Calculations on Ca₂MgInO (No. 123) with HSE12s (remark: doubtful: it includes the strain energy of another functional's geometry) yield an alloy formation enthalpy from the Pm3̄m parent compounds Ca₃InO and Mg₃InO of -11.57 meV atom⁻¹.

With r2SCAN meta-GGA, we obtain for In₂AlP₃ (010) (No. 8) (slab thickness = 6.1 Å) an E_vac − E_VBM of 5.61 eV.

With r2SCAN meta-GGA, we obtain for the (110) surface of Ni2AgCuIn8 (P422) (4.6 Å film) a calculated band gap Eg of 0.00 eV.

With HISS, we obtain for Pb7Se6Te (C2/m) a calculated smallest valence-to-conduction band gap at the same k-point of 0.891 eV and a hole effective mass mh* harmonically averaged over directions of 0.131 m0.

Calculations on NiCu₈ (No. 139) with PET-OMat-S (machine-learned potential) yield a heat of formation of 0.00 eV/atom.

With r2SCAN+SOC, we obtain for a neutral Pd vacancy (site 3 of 4) in Zr3Pd4Sb4 (P1) (33-atom cell) a DOS within ~0.4 eV of EF of 0.329 states/eV per atom.

Experiment gives bulk LaTiO3 (Pnma) a band gap of 0.2 eV (300 K, optical conductivity). Calculations on lanthanum titanium trioxide (001) (No. 12) (slab thickness = 17.5 Å) with HSE06 hybrid DFT (remark: doubtful: the gap is so narrow that the bands may be crossed or inverted) yield a calculated smallest valence-to-conduction band gap at the same k-point of 0.262 eV.

Calculations on Rb₂PdH₂ (001) (No. 139) (slab thickness = 12.7 Å) with HSE06 hybrid DFT yield a slab thickness d between the centres of the outermost atoms of 9.972 Å and a minimum distance between any two atoms of 1.694 Å.